Calculated properties

Q: What does r²SCAN give for the (121) face of palladium aluminum silicide (Pd5Al2Si) [Pbam]?
A: The surface energy per unit area is 1.58 J/m2.

Q: What does r²SCAN give for the Zr-Mn-Ni compound Zr2Mn3Ni [R-3m]?
A: The average volume per atom is 16.0 Å³ per atom.

Q: What does r²SCAN give for bismuth niobium oxide (BiNbO4) [Pbcn]?
A: The average volume per atom is 14.2 Å³ per atom.
In the lab, BiNbO4 (P-1) shows a volume of 13.55 Å³/atom (diffraction).

Q: What does r²SCAN give for NiPd [R-3m]?
A: The largest atom-resolved magnetic moment is 1.04 μ_B, the magnetization is 0.52 T, the spin polarization ratio at the Fermi energy (absolute value) is 45 % and the E(lowest non-FM order) − E(FM) is 101 meV per magnetic atom.

Task: estimate the r²SCAN result for yttrium sulfide (Y2S) [P4/nmm].
Answer: elongation of the equilibrium crystal shape 1, flatness of the equilibrium crystal shape 1.287, Wulff area ratio A_{hkl}/A_total for the dominant form 48 %, Wulff-averaged surface energy 0.82 J/m2 and formation energy ΔE_f for a 5 nm crystallite -1.322 eV atom⁻¹

Task: estimate the r²SCAN result for CaAuO2 [C2/m].
Answer: average volume per atom 14.0 Å³ per atom

Q: What does r²SCAN give for the Gd-Mg-Ir compound GdMg2Ir [Cmcm]?
A: The average volume per atom is 21.6 Å³ per atom.

Q: What does r²SCAN+rVV10 give for CuMg2GaTe4 [I-42m]?
A: The elongation of the equilibrium crystal shape is 1.06, the flatness of the equilibrium crystal shape is 1, the Wulff area ratio A_{hkl}/A_total for the dominant form is 58 %, the Wulff-averaged surface energy is 0.47 J/m2, the formation energy ΔE_f for a 5 nm crystallite is -0.517 eV atom⁻¹ and the sphericity Ψ of the equilibrium particle shape is 0.92.

Task: estimate the r²SCAN result for the (112) surface of Ni6GeSi [P4/mmm] (no spin).
Answer: electron work function 5.02 eV

Q: What does r²SCAN give for K3Tl(TeO3)2 [P-3]?
A: The magnetization M is 0.00 μB/atom.

Task: estimate the G0W0@r²SCAN, before the exciton result for barium magnesium oxide (Ba2MgO3) [C2/c].
Answer: one-shot GW bandgap before subtracting the exciton binding energy 5.77 eV

Q: What does r²SCAN+rVV10 give for potassium thorium oxide (K4ThO4) [P-421c]?
A: The computed energy band gap is 2.70 eV.